First-principles data

With DFT (PBE), we obtain for SnSi3Ge4 (Pmm2, orthorhombic) a lattice constant a of 4.064 Å, a lattice constant b of 8.146 Å, a lattice constant c of 5.747 Å, a density of 4.307 g/cm³, a mean distance to the nearest neighbour of 2.457 Å and a shortest distance from Sn to its first shell of neighbours of 2.612 Å.

Experiment gives MoO3 (P21/m) a = 3.954, b = 3.687, c = 7.095 Å (on the paper's own axes). Experiment gives MoO3 (orthorhombic, Pnma) a density of 4.692 g/cm³. Calculations on MoO3-II (P21/m, monoclinic) with rVV10 yield a lattice constant a of 3.944 Å, a lattice constant b of 3.715 Å, a lattice constant c of 7.243 Å, a density of 4.630 g/cm³, a mean distance to the nearest neighbour of 1.778 Å and a β of the conventional cell of 103.4 °.

With MACE-MPA-0 (machine-learned potential), we obtain for HfTa2C3 (P-3m1, trigonal) an energy of formation of -0.81 eV per atom.

In the lab, LaN (Fm-3m) shows a volume of 18.62 Å³/atom (diffraction). Calculations on rock salt LaN with PET-OMAD-S (machine-learned potential) yield a volume of 18.5 Å³ per atom.

Calculations on Na6LiAgS4 (C2/m, monoclinic) ((010) in-plane biaxial strain of +2%) with PET-OMat-S (machine-learned potential) yield a volume of 24.1 Å³ per atom.

With DFT (PBEsol), we obtain for Mo5CrN6 (C2/m, monoclinic) ((001) in-plane biaxial strain of -1%) a density of states within about 0.4 eV of the Fermi level of 0.547 states/eV per atom, an energy relative to the unstrained cell of 4.515 meV/atom and a mean in-plane stress, positive in tension of -7.456 GPa.

Calculations on CoMnP (P-62m, hexagonal) with DFT (PBEsol) yield a theoretical band gap of 0.00 eV.

In experiments on LiZn (Fd-3m), the volume is 15.14 Å³/atom (diffraction). Calculations on NaTl-type LiZn (Fd-3m, cubic) with DFT (PBE) yield a volume of 14.7 Å³ per atom.